AISe (AgInSe₂) (P4₂/m), +1% [100] uniaxial strain; HSE06; calculated electronic band gap: 3.22 eV; vs expt.: unstrained AgInSe2 (chalcopyrite, I-42d): band gap 1.24 eV (300 K)
ordered Pb₂MgSe₂.₅Te₀.₅ (P3̄m1), +1.2% (112̄0) biaxial strain; AK13; calculated electronic band gap: 1.39 eV
K2Zr2O5 (C2/m); HSE06; calculated electronic band gap: 5.27 eV
AlSiTe₃ (C2/m); GW (G0W0 from r2SCAN); calculated electronic band gap: 1.90 eV
VCd3 (Pm-3m), -1.5% uniaxial strain along [110]; PBEsol (remark: not the ground state); calculated electronic band gap: 0.00 eV
CH3Br (Cmc21); HSEsol; calculated electronic band gap: 5.92 eV
molybdenum cobalt silicide (MoCo₃Si₅) (I4̄m2); HSE06; calculated electronic band gap: 0.00 eV
HfZrFe4 (P-3m1); SCAN+rVV10; calculated electronic band gap: 0.00 eV
Mn-Au-Ga compound MnAu₂Ga (Fm3̄m), at the lattice parameters of MnRh₂Ga; OFR2; calculated electronic band gap: 0.00 eV
Cu₂SrGeSb₂ (P3̄m1), -2% (0001) biaxial strain; TM; calculated electronic band gap: 0.00 eV
thionyl difluoride (SOF₂) (P2₁/c), under 1 GPa pressure; rev-vdW-DF2; calculated electronic band gap: 4.98 eV
zinc tin lead arsenide (Zn₂SnPbAs₄) (Ama2); HSE06; calculated electronic band gap: 0.00 eV
cadmium mercury zinc selenide (CdHgZn₄Se₆) (P3m1); r2SCAN; calculated electronic band gap: 0.65 eV
Y-Cu-Ag-In compound Y₄CuAg₂In (R3̄m), at the lattice parameters of La₄CuAg₂In; r2SCAN; calculated electronic band gap: 0.00 eV
magnesium cadmium zinc sulfide (Mg₃CdZn₂S₆) (Cm); HSE06; calculated electronic band gap: 3.54 eV
ordered Sr₀.₈Ba₀.₂O (I4/m); MVS; calculated electronic band gap: 3.14 eV
Cr-Ni-Au compound Cr₂NiAu (P4/mmm), +2.4% strain along [110], no Poisson relaxation; HSE06; calculated electronic band gap: 0.00 eV
WSSe (P6̄m2), -1% (0001) biaxial strain; GFN1-xTB (tight binding) (remark: doubtful: it relaxed to a cell whose proportions differ from the given one's by over 8%); calculated electronic band gap: 1.38 eV; vs expt.: WSSe (P3m1): optical gap 1.89 eV (film, 1 layer, 4 K, reflectance contrast and photoluminescence)
tungsten titanium molybdenum telluride (WTiMo₂Te₈) (Imm2), -2.4% [010] uniaxial strain; optPBE-vdW; calculated electronic band gap: 0.00 eV
Mn3Fe2Ni (P3m1); HSE06; calculated electronic band gap: 0.00 eV
Zr6SiSb2 (P-62m); AM05; calculated electronic band gap: 0.00 eV
C₂₀H₈S₂ (P2₁/c), under 1.5 GPa pressure; SCAN+rVV10; calculated electronic band gap: 1.92 eV
Ni₅Pt₃Ge₃Si₅ (Cm); HSE06; calculated electronic band gap: 0.00 eV
Ba-Ir-Ga compound BaIr₂Ga₅ (Immm), +3% shear deformation between [001] and [100]; HSE06; calculated electronic band gap: 0.00 eV